LAK run on O9 Te1 W2 (P4/mmm, tetragonal), +2% isotropic strain within the (001) plane finished: theoretical bandgap = 0.29 eV
LDA run on Cu1 O3 Si1 (Pmn21, orthorhombic), at 1 GPa finished: theoretical bandgap = 0.00 eV [measured: Cu1 O3 Si1 (dehydrated dioptase, R-3) at ambient pressure: band gap = 3.52 eV (powder, 300 K, UV-VIS reflectance)]
HSE06@PBE run on C1 Ge1 Li4 S6 (Cm, monoclinic) finished: theoretical bandgap = 2.26 eV
WC run on As2 Li5 N1 Ti1 (P4/mmm, tetragonal) finished: theoretical bandgap = 0.00 eV
HSEsol run on Hf1 S3 Sn1 (Pnma, orthorhombic), uniaxially strained by -2% along [010] finished: theoretical bandgap = 1.42 eV
PBE run on Hf1 N4 Si2 (I-42d, tetragonal) finished: theoretical bandgap = 2.93 eV
PBE0 run on ordered Hf0.5Zr0.5O2 (P-4m2, tetragonal), +1% isotropic strain within the (110) plane finished: theoretical bandgap = 6.64 eV
PBE0 run on O5 Ta1 V1 (Cmcm, orthorhombic), at 6 GPa finished: theoretical bandgap = 3.26 eV
HSE06@PBE run on ordered Ga0.5Al0.5As0.5Sb0.5 (P3m1, trigonal) finished: theoretical bandgap = 0.87 eV
LAK run on N1 Zr1 (Fm-3m, cubic), using the NbN cell parameters finished: theoretical bandgap = 0.00 eV [measured: unstrained N1 Zr1 (NaCl type, Fm-3m): band gap = 0 eV (a metal, no gap)]
PBE+D3(BJ) run on Nb1 S7 Se1 W3 (Pm, monoclinic), uniaxially strained by -0.75% along [010] finished: theoretical bandgap = 0.00 eV
PBE0@PBE run on demicheleite-(Cl) (BiSCl) (Pnma, orthorhombic), -0.5% isotropic strain within the (001) plane finished: theoretical bandgap = 3.19 eV [measured: unstrained BiSCl (Pnma): band gap = 1.89 eV (experimental value quoted from Springer Materials)]
HSE06@PBE run on S2 Sn1 Zn1 (P-6m2, hexagonal) finished: theoretical bandgap = 1.23 eV
PBE run on RuCo2NiSi8 (R3m), -2% biaxial strain in the (10-10) plane finished: theoretical bandgap = 0.00 eV
r2SCAN run on L10 PtPd finished: theoretical bandgap = 0.00 eV
GW (G0W0@PBE) run on N2 Si1 Zn1 (P3m1, trigonal), +0.75% isotropic strain within the (0001) plane finished: theoretical bandgap = 1.89 eV
r2SCAN run on O4 Si1 Zr1 (Cmmm, orthorhombic) finished: theoretical bandgap = 2.01 eV [measured: O4 Si1 Zr1 (amorphous): band gap = 6.0 eV]
HSE06@PBE run on K1 La1 O6 Zr2 (P4/mmm, tetragonal) finished: theoretical bandgap = 4.90 eV
rVV10 run on MgO (P4/mmm) finished: theoretical bandgap = 1.57 eV [measured: MgO (Fm-3m): band gap = 7.8 eV (direct)]
PBE0@PBE run on Sn3ZnO4 (Pmm2), +1% biaxial strain in the (001) plane finished: theoretical bandgap = 1.80 eV
HSE03 run on InGaS3, sheet, on the lattice of InGaSe3 finished: theoretical bandgap = 1.31 eV
HSEsol run on rock-salt GaN (Fm-3m) finished: theoretical bandgap = 1.76 eV [measured: GaN (adamantine): band gap = 3.4 eV (300 K)]
HSE06@PBE run on Ca1 Ge1 Li2 O4 (I-42m, tetragonal), -1% isotropic strain within the (001) plane finished: theoretical bandgap = 6.20 eV
PBE0 run on Te1 Zn1 (F-43m, cubic) finished: theoretical bandgap = 2.61 eV [measured: band gap = 2.3 eV (zincblende)]
PBE0@PBE run on Mg1 O2 Pb1 (P4mm, tetragonal) finished: theoretical bandgap = 3.56 eV
WC run on AgLiZnS2 (I-4m2), on the lattice of KLiZnS2 finished: theoretical bandgap = 0.19 eV
HSEsol+SOC run on N1 Ta1 (P63mc, hexagonal) finished: theoretical bandgap = 0.00 eV [measured: N1 Ta1 (ε, hexagonal, P-62m): band gap = 0 eV (a metal, no gap)]
PBEsol run on Li2CdSnS4 (Pmn21) finished: theoretical bandgap = 1.92 eV [measured: optical gap = 3.26 eV (diffuse-reflectance spectroscopy)]
HSE06 run on InGaP2 (P-4m2), on the lattice of InGaAs2 finished: theoretical bandgap = 1.11 eV [measured: unstrained Ga0.5In0.5P (alloy, F-43m): band gap = 1.9 eV (298 K, direct, random alloy (disordered Ga/In))]
PW91 run on As1 Li2 O6 Ta1 (R-3, rhombohedral) finished: theoretical bandgap = 2.79 eV
GW (G0W0@PBEsol) run on α-GeSe finished: theoretical bandgap = 1.11 eV [measured: band gap = 1.14 eV (orthorhombic, single crystal)]
rVV10 run on Ge2 Sc2 Te5 (P-3m1, trigonal) finished: theoretical bandgap = 0.72 eV